Simulation summary

Ca2Mn3O8 (space group C2/m) | r2SCAN+rVV10 (remark: not the ground state) | net moment: 0.69 μB/atom
Zn2Ni3W (space group #123) | MACE-MPA-0 (machine-learned potential) | lowest optical phonon at the zone centre (negative if imaginary): 79.86 cm⁻¹
chromium gallium carbide (space group #166), neutral vacant Ga site (Va_Ga), 28-atom simulation cell | PBEsol | mean outward shift of the defect site's first shell of neighbours: -0.017 Å | largest shift of a host atom: 0.066 Å
AlCo2Ti(1 0 0) surface (space group #44), 9.2 Å slab | r2SCAN (remark: doubtful: it includes the strain energy of another functional's geometry) | surface energy: 2.62 J/m2
La4SbAs2Te (space group P2/m), neutral La vacancy (next to 3 As, 1 Sb and 2 Te), 32-atom cell | HSE06 | density of states within about 0.4 eV of the Fermi level: 0.137 states/eV per atom
chalcopyrite silver gallium selenide, I at the Se position (I_Se), 1/16 substitution | r2SCAN | lattice constant a: 6.045 Å | lattice constant c: 11.24 Å | mean distance from the doped site to its 4 nearest neighbours: 2.896 Å | change in volume per atom: 3.163 %
Cd6STe5 (space group #21), As at the Te position (As_Te) (site 1 of 3), 1/20 substitution | PET-OMat-S (machine-learned potential) | substitution energy: 1.04 eV
arsenic (space group #164) | r2SCAN+D4 | calculated band gap: 0.00 eV; vs experimental value: As (Cmce): band gap 0.29 eV (quoted from a scanning tunnelling study)